Compound & Space group & System & Theory & Remark & Result & observed \\
\hline
TiZrBa2O6 & Fm-3m, no. 225 & under an applied pressure of 2.5 GPa & PET-MAD-S 1.6 (machine-learned potential) & - & volume 13.5 Å³ per atom & - \\
Ti3SrBa2O9 & Amm2, no. 38 & - & PBEsol & - & longest distance from Ti to its first shell of neighbours 2.114 Å & - \\
SnGeSe4 & - & ultrathin sheet, biaxial strain ε∥ = -2.4% & PBEsol & - & ionization potential 5.45 eV & - \\
NiBaC2O6 & C2/m, no. 12 & - & r2SCAN & - & largest spin moment on one atom 1.730 μB & - \\
Sc3InBN5 & I4mm & - & PET-OMAD-S (machine-learned potential) & - & lowest optical phonon at the zone centre (negative if imaginary) -598.0 cm⁻¹ & - \\
tetragonal lithium indium oxide & - & under biaxial strain of +2.4% in the (001) plane & PBEsol & doubtful & birefringence (extraordinary less ordinary index) -0.035 & - \\
Mo2Ba3O7 & I4/mmm, no. 139 & - & r2SCAN & - & density of states within about 0.4 eV of the Fermi level 0.369 states/eV per atom & - \\
Lu2Sc2Ge3 & P-6m2 & at 6 GPa & PBEsol & - & lattice constant a 4.414 Å; lattice constant c 9.586 Å; density 6.752 g/cm³; mean distance to the nearest neighbour 2.613 Å; mean distance from the Ge site to its first shell of neighbours 2.699 Å & - \\
AlCoLa2O6 & P4/mmm, no. 123 & under an applied pressure of 5 GPa & MACE-MPA-0 (machine-learned potential) & - & volume 11.0 Å³ per atom & - \\
W2Ta3C5 & C2/m, no. 12 & - & PBEsol & - & volume 10.7 Å³ per atom & - \\
indium phosphide (InP) & R-3m, no. 166 & - & GFN1-xTB (tight binding) & - & volume 27.6 Å³ per atom & InP (F-43m): volume 25.41 Å³/atom (diffraction) \\
GaAlAsBi & Pmm2, no. 25 & - & PBE & - & energy of formation -0.13 eV per atom & - \\
Pd5PtFeMn & Pmmm, no. 47 & - & PBE & - & density of states within about 0.2 eV of the Fermi level 0.754 states/eV per atom; spin polarisation near the Fermi level -13.10 %; largest spin moment on one atom 3.897 μB & - \\
Li3Na3Cl4I2 & P2/m, no. 10 & under biaxial strain of -1.5% in the (100) plane & PBEsol & - & volume 21.9 Å³ per atom & - \\
Zn3CdSe3Te & Cm, no. 8 & -3.6% [010] uniaxial strain & PBEsol & - & lattice constant a 15.53 Å; lattice constant b 3.969 Å; lattice constant c 7.266 Å; density 5.640 g/cm³; mean distance to the nearest neighbour 2.488 Å; shortest distance from Se to its first shell of neighbours 2.443 Å & - \\
ZnSiO3 & Imm2 & +2% biaxial strain in the (010) plane & rigid-ion Morse (force field) & - & volume 9.3 Å³ per atom & unstrained ZnSiO3 (C2/c): volume 11.05 Å³/atom (diffraction) \\
ferroelectric lithium niobate & R3c, no. 161 & -1% [1-100] uniaxial strain & PBEsol & - & calculated band gap 3.48 eV & LiNbO3 (R3c): optical gap 3.95 eV (taking the gap as indirect, at an unstated temperature, by optical absorption, on a near-stoichiometric single crystal) \\
Ni5Fe2Mn & C222, no. 21 & - & MEAM (force field) & - & bulk modulus 174 GPa & - \\
Ni3Ti3GeSi2 & P-62m, no. 189 & under an applied pressure of 12 GPa & PBEsol & - & lattice constant a 5.956 Å; lattice constant c 3.618 Å; density 6.699 g/cm³; mean distance to the nearest neighbour 2.364 Å & - \\
ZrHfSe4 & P-3m1, no. 164 & [1-100], [11-20] shear strain component = +2.4% & PBE+D3(BJ) & without LO-TO splitting & top optical phonon 259 cm⁻¹ & - \\
spinel Rh2MnO4 & - & under biaxial strain of +2.4% in the (001) plane & PBEsol & - & net moment 0.00 μB per atom & - \\
D019 trititanium aluminide & - & under biaxial strain of -1.5% in the (0001) plane & r2SCAN & - & volume 16.2 Å³ per atom & unstrained Ti3Al (P63/mmc): volume 16.72 Å³/atom (300 K, diffraction) \\
γ-Nb4N3 & I4/mmm & +1% biaxial strain in the (100) plane & PET-OMat-S (machine-learned potential) & - & volume 12.4 Å³ per atom & - \\
chalcopyrite MgSiN2 & I-42d & +1.6% uniaxial strain along [001], other dimensions held & PBE & - & mean distance to the nearest neighbour 1.858 Å; shortest distance from N to its first shell of neighbours 1.771 Å; longest distance from N to its first shell of neighbours 1.771 Å & - \\
chalcopyrite copper indium diselenide & I-42d, no. 122 & under biaxial strain of -1.5% in the (001) plane & r2SCAN & - & energy relative to the unstrained cell 2.299 meV/atom; mean in-plane stress, positive in tension -1.012 GPa & - \\
Zn4SiS6 & Cc, no. 9 & - & HSE06@PBE & - & calculated smallest direct gap 2.739 eV & - \\
Hf2Li6O7 & C2/c, no. 15 & +1.2% [100] uniaxial strain & PBE & - & longest distance from Hf to its first shell of neighbours 2.146 Å; mean transverse strain -0.271 % & - \\
Cr3TiO6 & R3, no. 146 & -1% [1-100] uniaxial strain & PBEsol & - & net moment 0.20 μB per atom & - \\
TaBiTe4 & P-6m2, no. 187 & - & TPSS & - & density of states within about 0.2 eV of the Fermi level 0.880 states/eV per atom & - \\
AlB2P2Sb & P3m1, no. 156 & - & HSE06@PBE & - & calculated smallest direct gap 1.271 eV & - \\
MgKSb & P4/nmm, no. 129 & - & RPBE & - & energy of formation -0.58 eV per atom & - \\
Al2GaN3 & P3m1, no. 156 & under biaxial strain of -1% in the (0001) plane & PBE & - & mean electron mass 0.28 electron masses & - \\